Simulation summary

With DFT-HSE06, we obtain for Li3As4O12 in C2/m a calculated Eg (direct) of 1.68 eV and a calculated band-gap energy (incl. SOC) of 1.65 eV.
Calculations on CeZnAsN in P4/nmm with DFT-HSE06 yield a calculated Eg (direct) of 0.77 eV.
With DFT-HSE06, we obtain for Ag3TaF8 in P1 a calculated Eg (direct) of 3.99 eV.
With DFT-HSE06, we obtain for CdBe2S3 in Cmc2_1 a calculated Eg (direct) of 4.23 eV, a mass density of 3.64 g/cc and a ΔE vs. competing phases of 35 meV/atom.
Calculations on LiTlBa2Te3 in Cmce with DFT-HSE06 yield a calculated Eg (direct) of 1.85 eV and a calculated band-gap energy (incl. SOC) of 1.44 eV.
With DFT-HSE06, we obtain for Bi3SbSe4S4 in Cm a calculated Eg (direct) of 1.43 eV.
Calculations on PbO2 in P-3m1 with DFT-HSE06 yield a calculated Eg (direct) of 1.48 eV.
Calculations on YZnAsS in R3m with HSE06+D3 yield a calculated Eg (direct) of 2.00 eV, a calculated band-gap energy (incl. SOC) of 0.52 eV, a mass density of 4.84 g/cc and a ΔE vs. competing phases of 81 meV/atom.
With DFT-HSE06, we obtain for MgNiGeO4 in Imma a calculated Eg (direct) of 4.15 eV.
With DFT-HSE06, we obtain for ordered In1.5Al0.5O3 in Pna2_1 a calculated Eg (direct) of 3.19 eV and a calculated band-gap energy (incl. SOC) of 3.19 eV.
Calculations on ordered CuW0.5Mo0.5O4 in P-1 with DFT-HSE06 yield a calculated Eg (direct) of 3.48 eV.
Calculations on ordered TlBr0.25Cl0.75 in Im-3m with r2SCAN+rVV10 yield a calculated Eg (direct) of 2.24 eV.
Calculations on GeAs2O5 in P2_1 with DFT-HSE06 yield a calculated Eg (direct) of 5.03 eV and a calculated band-gap energy (incl. SOC) of 4.97 eV.
Calculations on BaTiN2 in P2_1/c with DFT-r2SCAN yield a calculated Eg (direct) of 1.97 eV.
Calculations on BiInS3 in Pm with DFT-HSE06 yield a calculated Eg (direct) of 2.73 eV and a calculated band-gap energy (incl. SOC) of 1.71 eV. Experimentally, BiInS3 (Pnma) has a band gap of 1.3 eV (film, 500 nm, optical absorption).
Calculations on GaCrO3 in C2/m with DFT-HSE06 yield a calculated Eg (direct) of 4.56 eV, a mass density of 5.35 g/cc and a ΔE vs. competing phases of -10 meV/atom.